formula  space group  case  method  remark  result  measured
rhombohedral Ga5InN6  R3, rhombohedral  -  MACE-MPA-0+D3(BJ) (machine-learned potential)  -  ΔHf -0.52 eV per atom  -
monoclinic YSc2AlN4  C2/m, monoclinic  -  PET-MAD-S 1.6 (machine-learned potential)  -  softest optical mode frequency at q = 0 (negative if unstable) 28.75 cm⁻¹  -
rhombohedral KScO2  R-3m, rhombohedral  -  DFT (PBE)  -  mean atomic volume 14.1 A^3/atom  -
orthorhombic RuCoNiSi6  Imm2, orthorhombic  under 4 GPa  DFT-LDA  -  DOS near EF (about ±0.2 eV) 0.337 states/eV per atom  -
orthorhombic Fe2Pt3Ni3  Pmmm, orthorhombic  -  EAM (force field)  -  Hill shear modulus 52.01 GPa; aggregate Young's modulus Y (VRH) 143.3 GPa  -
In6WO12  R-3  -1.5% biaxial strain in the (0001) plane  DFT (PBEsol)  -  unit-cell parameter a 9.358 Å; unit-cell edge length c 9.063 Å; ρ_calc 7.717 g/cm³; average nearest-neighbor distance ⟨dNN⟩ 2.005 Å; shortest W–neighbor distance in the first coordination shell 1.928 Å; maximum first-shell bond length around tungsten 1.928 Å  unstrained In6WO12 (R-3): a = 9.494, c = 8.952 Å
rhombohedral Ti3Mo3Co7  R3m, rhombohedral  under biaxial strain of -0.75% in the (11-20) plane  EAM (force field)  -  mean atomic volume 13.6 A^3/atom  -
tetragonal ordered Ge0.25Si0.75  P-4m2, tetragonal  under biaxial strain of +1% in the (100) plane  Tersoff (force field)  -  mean atomic volume 20.9 A^3/atom  -
CsCl-type rhodium aluminide  -  under 15 GPa  r2SCAN meta-GGA  -  DOS near EF (about ±0.2 eV) 0.209 states/eV per atom; average Fermi velocity 6.667 10⁵ m/s; melting temperature Tm 3416 K  RhAl (Pm-3m) at ambient pressure: melting point = 2333 K (phase-diagram study by thermal analysis)
Heusler MnCo2Ga  Fm-3m  -  LAK  -  magnetization M 1.32 μ_B/atom  saturation moment per atom = 1.018 μB (single crystal, 5 K, SQUID magnetometry)
TlInSeTe  Ima2  +2% biaxial strain in the (010) plane  DFT (PBE)  -  theoretical E_gap 0.51 eV  -
ω-tantalum  -  -  PET-OMat-S (machine-learned potential)  -  softest optical mode frequency at q = 0 (negative if unstable) -104.7 cm⁻¹  -
KLaTi2O6  P4/mmm  +1% biaxial strain in the (001) plane  DFT-LDA  -  out-of-plane strain normal to (001) -0.702 %  -
tetragonal perovskite SRO  I4/mcm, tetragonal  under biaxial strain of +1% in the (001) plane, other dimensions fixed  DFT (PBEsol)  -  average nearest-neighbor distance ⟨dNN⟩ 2.095 Å; shortest O–neighbor distance in the first coordination shell 1.976 Å; maximum first-shell bond length around oxygen 1.989 Å  -
CuAl2-type CuIn2  -  -  DFT (PBEsol)  doubtful: it includes the strain energy of another functional's geometry  ΔHf -0.02 eV per atom  -
rutile tin dioxide  -  under uniaxial strain of -2% in the [001] direction  DFT (PBEsol)  -  strain-induced change in total energy 4.862 meV/atom; longitudinal stress in uniaxial tension (+) or compression (−) -6.289 GPa  -